First-principles data

Within HSE, Mn<sub>5</sub>SeTe<sub>4</sub> (I-4m2, tetragonal) (fixed Cd<sub>5</sub>SeTe<sub>4</sub> cell) is found to have a net magnetization of 2.50 Bohr magnetons per atom.
Within PET-OMat-S (machine-learned potential), MnAu<sub>8</sub>Cu<sub>2</sub> (C2/m, monoclinic) (+1.5% equibiaxial strain in (100)) is found to have a volume per atom of 16.7 Å³ per atom.
Within SevenNet-0 (machine-learned potential), Hf<sub>2</sub>Ni<sub>3</sub>CuAl<sub>2</sub> (P3m1, trigonal) is found to have an enthalpy of formation of -0.57 eV/atom.
Within DFT-LDA, Ge<sub>3</sub>Sn<sub>2</sub>SeTe<sub>4</sub> (Imm2, orthorhombic) (+1% equibiaxial strain in (001)) (remark: doubtful: the gap is so narrow that the bands may be crossed or inverted) is found to have a theoretical min. direct gap of 0.062 eV.
Nb5Rh (C2/m) was studied in GGA-PBEsol, where its enthalpy of formation equals -0.19 eV/atom.
Within GGA-PBEsol, MnB<sub>4</sub> (manganese tetraboride) (Immm, orthorhombic) (+1.2% equibiaxial strain in (100)) is found to have a largest B–ligand distance in the first coordination shell of 2.185 Å and a strain along the (100) plane normal of -0.510 %.
Within GGA-PBEsol, Mo3NbCN3 (Amm2) is found to have an average DOS within approximately ±0.2 eV of the Fermi level of 0.383 states/eV per atom.
Within HSE, Zr4C2NO (P-1) is found to have a theoretical band gap E<sub>g</sub> of 0.00 eV.
USbS (P4/nmm, tetragonal) was studied in GGA-PBEsol, where its bulk elastic modulus equals 90 GPa.
Within PET-MAD-S 1.6 (machine-learned potential), CsSbCl<sub>6</sub> (caesium hexachloroantimonate) (R-3m, rhombohedral) is found to have a volume per atom of 33.2 Å³ per atom.
MnCo<sub>4</sub>Te<sub>6</sub> (R-3, rhombohedral) ((0001) biaxial strain, ε<sub>∥</sub> = -3%, ε<sub>⊥</sub> = 0) was studied in HSE (remark: not the ground state), where its average DOS within approximately ±0.4 eV of the Fermi level equals 0.291 states/eV per atom, its DOS spin polarization near E<sub>F</sub> equals 54.73 % and its highest spin magnetic moment among all atomic sites equals 4.176 μB.
Np3Se4 (I-43d) was studied in MACE-MPA-0 (machine-learned potential), where its volume per atom equals 23.4 Å³ per atom. When it is measured, the volume is 24.56 Å³/atom (diffraction).
Fe7Pb (I4/mmm) was studied in GGA-PBEsol, where its C13 equals 157.2 GPa, its C33 equals 210.5 GPa, its C44 equals 110.7 GPa, its highest spin magnetic moment among all atomic sites equals 2.524 μB, its ν (Hill average) equals 0.325 and its polycrystalline longitudinal elastic wave velocity v<sub>l</sub> equals 5.159 km/s.
C<sub>4</sub>H<sub>6</sub>N<sub>6</sub>O<sub>3</sub> (C2/c, monoclinic) (under an applied pressure of 2 GPa) was studied in TASK, where its theoretical min. direct gap equals 2.752 eV.
ZrTiSnS<sub>6</sub> (R3, rhombohedral) (-1% equibiaxial strain in (0001)) was studied in HSE12s, where its theoretical band gap E<sub>g</sub> equals 1.37 eV.
Mg6SSe4Te (P3m1) was studied in HSE06@PBE, where its theoretical band gap E<sub>g</sub> equals 2.40 eV.
Within PBEsol+D3(BJ), Ca2Au5Al2 (P4/mmm) (+1% biaxial strain in the (100) plane) is found to have a theoretical band gap E<sub>g</sub> of 0.00 eV.
Ni<sub>9</sub>ZnSb<sub>2</sub> (I4/mmm, tetragonal) (I4/mmm configuration, 56% heteroatomic pairs) was studied in r²SCAN+rVV10 (remark: doubtful: it includes the strain energy of another functional's geometry), where its enthalpy of formation equals -0.13 eV/atom.
TiWNiSi3 (Amm2) was studied in HSE, where its theoretical band gap E<sub>g</sub> equals 0.00 eV.
Within DFT-LDA, InTlH<sub>6</sub> (Fm-3m, cubic) is found to have a Debye temperature (elastic) of 300.1 K.
orthorhombic nickel monogermanide ((001) biaxial strain, ε<sub>∥</sub> = +2%, ε<sub>⊥</sub> = 0) was studied in r²SCAN (remark: doubtful), where its E(ε) − E(0) equals 10.95 meV/atom.
Within r²SCAN, La<sub>4</sub>PdAg<sub>3</sub> (Pmm2, orthorhombic) (+0.75% equibiaxial strain in (001)) is found to have a largest La–ligand distance in the first coordination shell of 3.366 Å and a strain along the (001) plane normal of -1.034 %.
Within DFT-LDA, ZrMn<sub>4</sub>In (F-43m, cubic) (tetrahedral spin order) is found to have a net magnetization of 0.00 Bohr magnetons per atom.
Cs<sub>2</sub>HfI<sub>3</sub>Cl<sub>3</sub> (Fmm2, orthorhombic) was studied in HSE, where its theoretical band gap E<sub>g</sub> equals 3.40 eV.